| Compound | Space group | System | Method | Remark | Result | experiment |
|---|---|---|---|---|---|---|
| Au$_3$Ni$_2$In | P$\bar{6}$m2 | - | PET-OMat-S (machine-learned potential) | without LO-TO splitting | highest Γ-point phonon frequency 234 cm-1 | - |
| BaSrMgAs$_2$ | Cmc2$_1$ | under 1 GPa | DFT-r2SCAN | without LO-TO splitting | highest Γ-point phonon frequency 277 cm-1 | - |
| 1T-TaSe$_2$ | - | - | rVV10 | without LO-TO splitting | highest Γ-point phonon frequency 250 cm-1 | - |
| CsNaCrCl6 | P312 | - | DFT-HSE06 | - | volume 34.0 Å³/atom | - |
| PbBeSnTe$_3$ | Imm2 | - | DFT-PBEsol | - | crystal density 7.189 g/cm3; mean nearest-neighbour distance 2.841 Å; a-axis lattice constant 4.067 Å; cell parameter along the b axis 6.182 Å; lattice parameter c 13.19 Å; average nearest-neighbor distance at the 6-coordinate Be site 2.808 Å | - |
| Ba$_4$SiGeO$_8$ | Pmn2$_1$ | - | rigid-ion Morse (force field) | doubtful: the cell and its end members may not have kept one structure | formation energy referenced to the Pnma phases of Ba$_2$SiO$_4$ and Ba$_2$GeO$_4$ 2.631 meV/atom | - |
| Hf2SiN | Immm | - | DFT-HSE06 | - | volume 15.2 Å³/atom | - |
| Li$_2$GeSTe$_2$ | P3m1 | - | DFT-PBEsol | - | volume 21.0 Å³/atom | - |
| Cd$_5$OSe$_4$ | I$\bar{4}$m2 | - | DFT-HSE06 | - | softest optical mode frequency at q = 0 (negative if unstable) 32.59 cm-1 | - |
| Ag2GaScSe2Te2 | C2 | - | PET-MAD-S 1.6 (machine-learned potential) | - | Voigt–Reuss–Hill shear modulus 10.96 GPa; E$_{VRH}$ 30.49 GPa; ν$_H$ 0.391; longitudinal sound speed in the polycrystalline material 3.396 km/s; polycrystalline shear wave velocity 1.436 km/s; elastic-constant Debye temperature T$_D$ 157.3 K | - |
| Ag$_2$SnCl$_6$ | R$\bar{3}$ | - | DFT-r2SCAN | - | softest optical mode frequency at q = 0 (negative if unstable) 19.68 cm-1; average ε$_∞$ 3.337; directionally averaged long-wavelength refractive index 1.827 | - |
| ScTiN | P$\bar{6}$m2 | - | DFT-r2SCAN | - | electronic density of states near the Fermi level (within about 0.2 eV) 0.408 states/eV per atom; directionally averaged bare plasma frequency 2.279 eV; intraband plasma energy for polarisation parallel to the basal plane 2.359 eV; ω$_p$ ∥ c 2.108 eV; mean ρ$_0$ × λ over crystal directions 29.29 10⁻¹⁶ Ω m²; basal-plane ρλ 28.96 10⁻¹⁶ Ω m² | - |
| Cs$_3$ClI$_2$ | P$\bar{3}$m1 | - | r2SCAN+D4 | - | formation energy -2.04 eV per atom | - |
| defect chalcopyrite MnGa$_2$S$_4$ | - | - | DFT-HSE06 | - | computed band gap 3.26 eV | band gap = 3.47 eV (single crystal, in the basal plane, spectroscopic ellipsometry) |
| Rb$_3$CuI$_2$ | Immm | +0.5% (001) biaxial strain | r2SCAN+D3(BJ)-ATM | - | strain-induced change in total energy 0.138 meV/atom; mean biaxial stress (tension positive) 0.093 GPa | - |
| ScNiAl$_2$ | Cmcm | - | DFT-r2SCAN | - | a-axis lattice constant 3.986 Å; cell parameter along the b axis 9.506 Å; lattice parameter c 6.658 Å; crystal density 4.150 g/cm3; mean nearest-neighbour distance 2.467 Å | - |